DFT results

Crystal, Space group, System, Method, Remark, Result, experiment
O12Pb3SrTi4, Amm2, "In at the Pb position (site 1 of 3), substituted fraction x = 1/6", v2-sregTM, -, calculated widest gap near the Fermi level 1.063 eV; calculated gap between filled and empty levels 0.277 eV, -
AlCTi2, R-3m, "neutral C-site vacancy, 28-atom supercell, referenced to the pure elements", DFT-HSE06, doubtful: it includes the strain energy of another functional's geometry, defect formation energy 3.54 eV, -
Pt8Ti, I4/mmm, -, TM, -, density of states within about 0.4 eV of the Fermi level 0.832 states/eV per atom, -
Al4As4GaN, Cm, -, r2SCAN+D3(BJ)-ATM, doubtful, mean electronic relative permittivity 8.847; long-wavelength refractive index (mean over directions) 2.974, -
TiO2-II, Pbcn, "Co substituting for Ti, 1 in 8", DFT-HSE06, -, substitution energy 8.05 eV, -
Cs3F6Y, P-1, "Se at the F position (site 1 of 3), substituted fraction x = 1/18", DD-r2SCANH, doubtful, calculated widest gap near the Fermi level 4.739 eV, -
In3Se4, R-3m, "S at the Se position (3-fold site), substituted fraction x = 1/16", DFT (LDA), -, density of states within about 0.4 eV of the Fermi level 0.182 states/eV per atom, -
Sr2ZrTaO6, Fm-3m, -, DFT-PBEsol, -, density of states within about 0.4 eV of the Fermi level 0.183 states/eV per atom; shear modulus (Hill average) 82.52 GPa; Young's modulus (Hill average) 214.7 GPa; elastic constant C11 373.5 GPa; elastic constant C12 82.71 GPa; elastic constant C44 55.41 GPa, -
(110)-oriented Al4GeRh surface, I4_1/amd, thickness t = 8.4 Å, MACE-MPA-0 (machine-learned potential), -, surface energy 1.08 J/m², -
β-gallium selenide, P6_3/mmc, "Ge at the Se position, substituted fraction x = 1/16", HLE16, doubtful, calculated widest gap near the Fermi level 0.779 eV, "undoped GaSe (P63/mmc): band gap 1.98 eV (295 K, optical absorption)"
ordered Mg0.5Cd0.25Zn0.25S, P3m1, "neutral S-site vacancy (site 4 of 8), 48-atom supercell, referenced to the pure elements", optPBE-vdW, doubtful: it includes the strain energy of another functional's geometry, defect formation energy 3.00 eV, -
Al2Ca3Si2, Immm, -, DFT (LDA), doubtful: it includes the strain energy of another functional's geometry, energy of formation -0.47 eV per atom, -